Computed values

RaCuZnF₇ [#14] was studied in r²SCAN+U, where its computed Eg^dir equals 1.51 eV and its computed energy gap including spin-orbit interaction equals 1.51 eV.
Within r²SCANh, h-YInO₃ is found to have a computed Eg^dir of 3.71 eV, a computed energy gap including spin-orbit interaction of 3.44 eV, a mass density of 6.01 g/cm³ and an E_hull (compound itself excluded from the hull) of 2 meV/atom. Measurements on it find a band gap of 3.8 eV (powder, diffuse reflectance edge).
Within HSE06, Al₅O₆(BO₃) [#36] is found to have a computed Eg^dir of 6.84 eV, a mass density of 2.94 g/cm³ and an E_hull (compound itself excluded from the hull) of -12 meV/atom. As measured, it has a density of 2.92 g/cm³ (ceramic, 99% dense).
Within HSE06, LaBi3Te6 [P21/m] is found to have a computed Eg^dir of 1.12 eV.
Tl₂CdGeS₄ [#121] was studied in HSE06, where its computed Eg^dir equals 1.62 eV, its computed energy gap including spin-orbit interaction equals 1.40 eV, its mass density equals 5.84 g/cm³ and its E_hull (compound itself excluded from the hull) equals 28 meV/atom.
orthorhombic LaInO₃ [#62] was studied in r²SCANh, where its computed Eg^dir equals 4.33 eV, its computed energy gap including spin-orbit interaction equals 4.33 eV, its mass density equals 7.17 g/cm³ and its E_hull (compound itself excluded from the hull) equals -36 meV/atom.
Within HSE06, CdGa₄Sb₄S [#8] is found to have a computed Eg^dir of 0.91 eV.
CaSc₂O₄ [#62] was studied in HSE06, where its computed Eg^dir equals 5.25 eV, its mass density equals 3.92 g/cm³ and its E_hull (compound itself excluded from the hull) equals -7 meV/atom. When it is measured, the density is 3.89 g/cm³.